Computed values

PBEsol run on tungsten trisulphide [P6/mmm] finished: V/N = 27 Å^3/atom
GFN1-xTB (tight binding) run on GeTi3O8 [P312], ε_[0001] = -3%, uniaxial finished: V/N = 20 Å^3/atom
GFN1-xTB (tight binding) run on Ge3Si [R3m], -2.4% biaxial strain in the (11-20) plane finished: V/N = 23 Å^3/atom
rigid-ion Morse (force field) run on Sn3SiO8 [Immm] finished: V/N = 11 Å^3/atom
r²SCAN run on OsRuB4 [Pmm2], -2% biaxial strain in the (001) plane finished: V/N = 9 Å^3/atom
PET-OMat-S (machine-learned potential) run on SrCoNO2 [P4/mmm] finished: V/N = 12 Å^3/atom
LDA run on Rb2CsScF6 [I4/m] finished: V/N = 19 Å^3/atom
AM05 run on Li2AuGe [F-43m] finished: V/N = 15 Å^3/atom [experiment: volume = 14.68 Å³/atom (diffraction)]
r²SCAN run on LaPd2As2 [I4/mmm], +1.5% biaxial strain parallel to (001) finished: V/N = 20 Å^3/atom
PET-OMat-S+D3(BJ) (machine-learned potential) run on Cs2MnS2 [Ibam], ε_[001] = -0.75%, uniaxial finished: V/N = 32 Å^3/atom [experiment: unstrained Cs2MnS2 (Ibam): volume = 33.54 Å³/atom (diffraction)]
BLYP run on IrPtNi2Si4 [Pm] finished: V/N = 15 Å^3/atom
PBE run on delafossite copper indium oxide finished: V/N = 14 Å^3/atom [experiment: volume = 13.60 Å³/atom (diffraction)]
PBEsol run on manganese metagermanate [R3c], external pressure of 2.5 GPa (remark: not the ground state) finished: V/N = 10 Å^3/atom [experiment: MnGeO3 (Pbca) at ambient pressure: volume = 12.07 Å³/atom (diffraction)]
r²SCAN run on ZrTl [P4/nmm] finished: V/N = 24 Å^3/atom
GFN1-xTB (tight binding) run on Co4GeSi3 [R3], external pressure of 12 GPa finished: V/N = 11 Å^3/atom
PBEsol run on Rb2KVF6 [Fm-3m], ε_[111] = -1.2%, uniaxial finished: V/N = 17 Å^3/atom [experiment: unstrained Rb2KVF6 (Fm-3m): volume = 17.36 Å³/atom (diffraction)]